{"formula": "hexagonal Ti6ZnTe2", "sg": "P-62m, no. 189", "xc": "HSE06", "computed band gap [eV]": 0.00}
{"formula": "monoclinic Sn2SSe3", "sg": "P2/m, no. 10", "xc": "r2SCAN+D3(BJ)", "computed band gap [eV]": 1.05}
{"formula": "SrGeF", "case": "(11-20) film, about 8 Å thick (on the ordered crystal's own axes), with Pb for the outermost Ge", "xc": "HSE06", "remark": "doubtful", "computed band gap [eV]": 0.56}
{"formula": "Ir2In3", "case": "(0001) film, about 11 Å thick", "xc": "HISS", "computed band gap [eV]": 0.00}
{"formula": "trigonal Ca2Au6Sb", "sg": "P-3m1, no. 164", "xc": "HISS", "computed band gap [eV]": 0.00}
{"formula": "monoclinic NaGaTe2", "sg": "C2/m, no. 12", "xc": "HSE06", "computed band gap [eV]": 0.00}
{"formula": "monoclinic Ir2P3N", "sg": "P21, no. 4", "xc": "CAM-B3LYP", "computed band gap [eV]": 3.76}
{"formula": "Co2Cu2Al", "sg": "I4/mmm", "case": "(001) surface, 7.1 Å film", "xc": "PBEsol+DMFT", "computed band gap [eV]": 0.00}
{"formula": "orthorhombic SrLaIr2Ge4", "sg": "Amm2, no. 38", "xc": "r2SCAN+SOC", "computed band gap [eV]": 0.00}
{"formula": "monoclinic NaAg2Bi3ZrS8", "sg": "C2/m, no. 12", "xc": "r2SCAN", "computed band gap [eV]": 1.15}
{"formula": "tetragonal ScRhAu2", "sg": "I-4m2, no. 119", "xc": "HSE06", "computed band gap [eV]": 0.00}
{"formula": "Hf2Zr3Se10", "sg": "C2/m", "xc": "HSE06+D3", "computed band gap [eV]": 1.04}
{"formula": "tetragonal Mg5Rh4In(110) surface", "sg": "P4/mmm, no. 123", "case": "8.8 Å thick layer", "xc": "HISS", "computed band gap [eV]": 0.00}
{"formula": "TaPd8", "sg": "I4/mmm", "case": "(100) surface, 12.4 Å film", "xc": "HSE06", "computed band gap [eV]": 0.00}
{"formula": "hexagonal VAl5", "sg": "P6322, no. 182", "xc": "r2SCAN+D3(BJ)", "computed band gap [eV]": 0.00}
{"formula": "orthorhombic ZrIrSi(100) surface", "sg": "Pnma, no. 62", "case": "13.0 Å thick layer", "xc": "vdW-DF2", "computed band gap [eV]": 0.00, "experimental value": "bulk ZrIrSi (Pnma): band gap = 0 eV (a metal, no gap)"}
{"formula": "rhombohedral MoBiF6", "sg": "R-3, no. 148", "xc": "PBEsol", "computed band gap [eV]": 1.38}
{"formula": "tetragonal Nb5Cu(101) surface", "sg": "P4/mmm, no. 123", "case": "12.4 Å thick layer", "xc": "r2SCAN", "computed band gap [eV]": 0.00}
{"formula": "CaY2Zn2", "case": "film with its surfaces parallel to the (100) planes, roughly 12 angstroms thick, using the ordered phase's crystallographic axes", "xc": "HSE06", "computed band gap [eV]": 0.00}
{"formula": "D03 Fe3Ge(110) surface", "case": "4.0 Å thick layer", "xc": "HSE06", "computed band gap [eV]": 0.00}
{"formula": "orthorhombic Rb2PtTe2(100) surface", "sg": "Immm, no. 71", "case": "8.0 Å thick layer", "xc": "r2SCAN", "computed band gap [eV]": 0.00}
{"formula": "TiTaAl", "sg": "P63/mmc", "case": "(10-10) surface, 3.9 Å film", "xc": "HSE06", "computed band gap [eV]": 0.00}
{"formula": "Ga5Sb2AsSe3", "sg": "Pmm2", "xc": "HSE06", "computed band gap [eV]": 0.95}
{"formula": "BaMg2AuAg", "sg": "I4mm", "xc": "HSE06", "computed band gap [eV]": 0.00}
{"formula": "hexagonal RuIr3(10-11) surface", "sg": "P63/mmc, no. 194", "case": "9.6 Å thick layer", "xc": "SG4", "computed band gap [eV]": 0.00}
{"formula": "orthorhombic CoPTe", "sg": "Pbca, no. 61", "xc": "GW (G₀W₀@PBEsol)", "computed band gap [eV]": 0.63}
{"formula": "hexagonal BaPdIn(10-10) surface", "sg": "P-62m, no. 189", "case": "20.1 Å thick layer", "xc": "HISS", "computed band gap [eV]": 0.00}
{"formula": "CdHgS2", "case": "film with its surfaces parallel to the (100) planes, ~10 Å thick ({110} of the parent cubic lattice)", "xc": "HSE06", "computed band gap [eV]": 1.91}
{"formula": "hexagonal Y4SnC2Bi(11-20) surface", "sg": "P-6m2, no. 187", "case": "7.2 Å thick layer", "xc": "r2SCAN", "computed band gap [eV]": 0.00}
{"formula": "Mn3Ga2Al2", "case": "film with its surfaces parallel to the (100) planes, around 8 Å in thickness, indices relative to the ordered structure's axes, outermost Al exchanged for Tl", "xc": "HISS", "computed band gap [eV]": 0.00}
{"formula": "monoclinic La2Se3(010) surface", "sg": "P21/m, no. 11", "case": "10.6 Å thick layer", "xc": "LDA", "computed band gap [eV]": 1.24, "experimental value": "bulk La2Se3 (I-43d): band gap = 2.3 eV"}
{"formula": "FeCoPt6Ni6", "sg": "Cm", "xc": "PBEsol+DMFT", "computed band gap [eV]": 0.00}